## LiPt7 (Fm-3m)
DFT-PBEsol results
remark: not checked against measurements
EPC constant λ: 0.406
λ_tr: 0.409
logarithmic mean phonon energy, ω_log: 12.8 meV

## hexagonal LuOs2 (P63/mmc)
DFT-PBEsol results
remark: not checked against measurements
EPC constant λ: 0.984
a-axis transport EPC constant: 0.973
c-axis transport electron–phonon coupling constant: 0.950
logarithmic mean phonon energy, ω_log: 12.2 meV
lab value: electron–phonon coupling constant 0.59 (hexagonal Laves C14, MgZn2-type, by McMillan's formula, heat capacity with McMillan inversion)

## Cu2Sb (P4/nmm)
RPBE results
remark: not checked against measurements
EPC constant λ: 0.388
a-axis transport EPC constant: 0.422
c-axis transport electron–phonon coupling constant: 0.372
logarithmic mean phonon energy, ω_log: 10.1 meV

## L1₂-ordered AgPt3
r2SCAN + SOC results
remark: not checked against measurements
EPC constant λ: 0.427
λ_tr: 0.406
logarithmic mean phonon energy, ω_log: 11.0 meV

## A15 GeMo3
r2SCAN + SOC results
remark: not checked against measurements
EPC constant λ: 0.486
λ_tr: 0.469
logarithmic mean phonon energy, ω_log: 22.6 meV
lab value: electron–phonon coupling constant 0.46 (A15, by McMillan's formula, disordered sample, residual resistivity about 45 uohm cm, mu*=0.1)

## A15 Mo3Sn (Pm-3n)
DFT-PBEsol results
remark: not checked against measurements
EPC constant λ: 0.450
λ_tr: 0.436
logarithmic mean phonon energy, ω_log: 20.6 meV

## hexagonal MoP (P-6m2)
r2SCAN + SOC results
remark: not checked against measurements
EPC constant λ: 0.282
a-axis transport EPC constant: 0.326
c-axis transport electron–phonon coupling constant: 0.356
logarithmic mean phonon energy, ω_log: 28.8 meV

## half-Heusler MgPtSb (F-43m)
RPBE results
remark: not checked against measurements
EPC constant λ: 0.462
λ_tr: 0.448
logarithmic mean phonon energy, ω_log: 10.4 meV

## rock-salt NbC (Fm-3m)
r2SCAN + SOC results
remark: not checked against measurements
EPC constant λ: 1.05
λ_tr: 1.45
logarithmic mean phonon energy, ω_log: 23.8 meV
lab value: electron–phonon coupling constant 0.72

## cubic Ga2LiPt (Fm-3m)
DFT-r2SCAN results
remark: not checked against measurements
EPC constant λ: 0.503
λ_tr: 0.495
logarithmic mean phonon energy, ω_log: 10.9 meV

## B2 BeRh
r2SCAN + SOC results
remark: not checked against measurements
EPC constant λ: 0.401
λ_tr: 0.547
logarithmic mean phonon energy, ω_log: 22.4 meV

## B2 AlOs
RPBE results
remark: not checked against measurements
EPC constant λ: 0.449
λ_tr: 0.436
logarithmic mean phonon energy, ω_log: 13.8 meV

## tetragonal Co2Si2Y (I4/mmm)
DFT-PBEsol results
remark: not checked against measurements
EPC constant λ: 0.190
a-axis transport EPC constant: 0.202
c-axis transport electron–phonon coupling constant: 0.212
logarithmic mean phonon energy, ω_log: 25.5 meV

## gamma′-AlCu3, with b the longer of the a and b axes
DFT-PBEsol results
remark: not checked against measurements
EPC constant λ: 0.268
a-axis transport EPC constant: 0.251
transport electron-phonon coupling constant λ_tr along b: 0.268
c-axis transport electron–phonon coupling constant: 0.282
logarithmic mean phonon energy, ω_log: 18.0 meV

## D011 Al3Ni
RPBE results
remark: not checked against measurements
EPC constant λ: 0.324
a-axis transport EPC constant: 0.300
transport electron-phonon coupling constant λ_tr along b: 0.327
c-axis transport electron–phonon coupling constant: 0.315
logarithmic mean phonon energy, ω_log: 22.5 meV

## tetragonal Ru2Si2Y (I4/mmm)
RPBE results
remark: not checked against measurements
EPC constant λ: 0.283
a-axis transport EPC constant: 0.295
c-axis transport electron–phonon coupling constant: 0.298
logarithmic mean phonon energy, ω_log: 20.1 meV

## Ta2Si (I4/mcm)
DFT-r2SCAN results
remark: not checked against measurements
EPC constant λ: 0.409
a-axis transport EPC constant: 0.428
c-axis transport electron–phonon coupling constant: 0.433
logarithmic mean phonon energy, ω_log: 15.3 meV

## hexagonal Cu2La (P6/mmm)
r2SCAN + SOC results
remark: not checked against measurements
EPC constant λ: 0.460
a-axis transport EPC constant: 0.449
c-axis transport electron–phonon coupling constant: 0.463
logarithmic mean phonon energy, ω_log: 9.13 meV

## tetragonal Pd2Si2Y (I4/mmm)
DFT-r2SCAN results
remark: not checked against measurements
EPC constant λ: 0.381
a-axis transport EPC constant: 0.439
c-axis transport electron–phonon coupling constant: 0.382
logarithmic mean phonon energy, ω_log: 16.9 meV

## Ta3AlC2 (P63/mmc)
DFT-PBEsol results
remark: not checked against measurements
EPC constant λ: 0.0797
a-axis transport EPC constant: 0.0773
c-axis transport electron–phonon coupling constant: 0.0793
logarithmic mean phonon energy, ω_log: 23.5 meV

## Cu2Al3 (P-3m1)
DFT-PBEsol results
remark: not checked against measurements
EPC constant λ: 0.243
a-axis transport EPC constant: 0.252
c-axis transport electron–phonon coupling constant: 0.256
logarithmic mean phonon energy, ω_log: 19.9 meV

## cubic AgAlLi2 (F-43m)
r2SCAN + SOC results
remark: not checked against measurements
EPC constant λ: 0.371
λ_tr: 0.375
logarithmic mean phonon energy, ω_log: 19.5 meV

## tetragonal LuOs2Si2 (I4/mmm)
r2SCAN + SOC results
remark: not checked against measurements
EPC constant λ: 0.425
a-axis transport EPC constant: 0.451
c-axis transport electron–phonon coupling constant: 0.467
logarithmic mean phonon energy, ω_log: 15.4 meV

## LiCu2Si (Fm-3m)
DFT-PBEsol results
remark: not checked against measurements
EPC constant λ: 0.269
λ_tr: 0.287
logarithmic mean phonon energy, ω_log: 19.4 meV

## orthorhombic AlMgSi (Pnma)
DFT-r2SCAN results
remark: not checked against measurements
EPC constant λ: 0.371
a-axis transport EPC constant: 0.364
transport electron-phonon coupling constant λ_tr along b: 0.365
c-axis transport electron–phonon coupling constant: 0.374
logarithmic mean phonon energy, ω_log: 22.2 meV

## tetragonal AgPPd5 (P4/mmm)
r2SCAN + SOC results
remark: not checked against measurements
EPC constant λ: 0.206
a-axis transport EPC constant: 0.209
c-axis transport electron–phonon coupling constant: 0.223
logarithmic mean phonon energy, ω_log: 14.5 meV

## Ni2ZnGe (Fm-3m)
DFT-r2SCAN results
remark: not checked against measurements
EPC constant λ: 0.596
λ_tr: 0.733
logarithmic mean phonon energy, ω_log: 10.6 meV

## rock-salt HfN
DFT-PBEsol results
remark: not checked against measurements
EPC constant λ: 0.710
λ_tr: 0.940
logarithmic mean phonon energy, ω_log: 25.6 meV

## C11b Si2W
DFT-r2SCAN results
remark: not checked against measurements
EPC constant λ: 0.0860
a-axis transport EPC constant: 0.0856
c-axis transport electron–phonon coupling constant: 0.0707
logarithmic mean phonon energy, ω_log: 26.1 meV

## NiAs-type BiPt (P63/mmc)
r2SCAN + SOC results
remark: not checked against measurements
EPC constant λ: 0.550
a-axis transport EPC constant: 0.533
c-axis transport electron–phonon coupling constant: 0.586
logarithmic mean phonon energy, ω_log: 7.86 meV
lab value: electron–phonon coupling constant 0.5264 (single crystal, by McMillan's formula, McMillan relation from measured Tc and calorimetric Debye temperature)

## L1₁-ordered CuPt
DFT-PBEsol results
remark: not checked against measurements
EPC constant λ: 0.149
a-axis transport EPC constant: 0.162
c-axis transport electron–phonon coupling constant: 0.103
logarithmic mean phonon energy, ω_log: 15.7 meV

## B20 RhSi (P213)
r2SCAN + SOC results
remark: not checked against measurements
EPC constant λ: 0.122
λ_tr: 0.121
logarithmic mean phonon energy, ω_log: 24.1 meV